Compound  Symmetry  System  Theory  Remark  Top optical phonon [cm-1]  observed
calcium magnesium phosphide CaMg₂P₂  P3̄m1  [0001] axis strained uniaxially by -1.2%  PBEsol  without LO-TO splitting  327  -
GaAl₃C₂O₂  Fmm2  [010] axis strained uniaxially by +0.8%  r2SCAN  without LO-TO splitting  825  -
B8 BaO  -  -1% (112̄0) biaxial strain  MACE-MPA-0 (machine-learned potential)  without LO-TO splitting  376  unstrained BaO (Fm-3m): highest zone-centre phonon = 146 cm⁻¹ (infrared TO mode)
t-HfO₂  -  pressurized to 2.5 GPa  PBEsol  without LO-TO splitting  680  HfO2 (P21/c) at ambient pressure: highest zone-centre phonon = 773 cm⁻¹ (Raman scattering)